DFT results

* Fe2ZrSn2 in I4/mmm: DFT-PBEsol V/N 18 A^3/atom
* BiAuCa in P6₃mc, #186, +1.5% (0001) biaxial strain: DFT (r2SCAN) V/N 27 A^3/atom [experiment: unstrained BiAuCa (F-43m): volume 26.80 Å³/atom (diffraction)]
* BiGaCd₂O₆ in R3, #146: PBEsol+D3(BJ) V/N 12 A^3/atom
* SiO₂ (silica) in I4₁/amd, #141: DFT (r2SCAN) V/N 9 A^3/atom [experiment: SiO2 (P3121): volume 12.58 Å³/atom (diffraction)]
* wurtzite indium arsenide, -0.8% (10-10) biaxial strain: DFT (r2SCAN) V/N 28 A^3/atom [experiment: unstrained InAs (F-43m): volume 27.79 Å³/atom (diffraction)]
* ordered Ta₀.₅Nb₀.₅Pd₃ in P-6m2, #187: DFT-PBEsol V/N 15 A^3/atom
* double perovskite Sr2AlTaO6 in Fm-3m, -2% uniaxial strain along [110]: DFT-PBEsol V/N 12 A^3/atom
* LiRh₇ in Fm-3m, #225: DFT-PBEsol V/N 13 A^3/atom